r²SCAN gives Nb3HfSi2C6 (space group P3m1, #156) a formation enthalpy of -0.07 eV atom⁻¹. r²SCAN gives hcp Sc (space group P63/mmc) an average DOS within approximately ±0.2 eV of the Fermi level of 1.930 states/eV per atom, a Fermi velocity averaged over the Fermi surface of 2.327 10⁵ m/s, a Voigt–Reuss–Hill shear modulus of 27.99 GPa, a Hill Young's modulus E_H of 71.82 GPa, a Hill-averaged Poisson ratio of 0.283 and a polycrystalline longitudinal elastic wave velocity v_l of 5.553 km s⁻¹. Measurements on it find a shear modulus of 29.7 GPa (α), a Young's modulus of 74.4 GPa (hexagonal), a Poisson's ratio of 0.279 (polycrystal, 295 K) and a longitudinal speed of sound of 5.57 km/s (polycrystal, transducer transit time).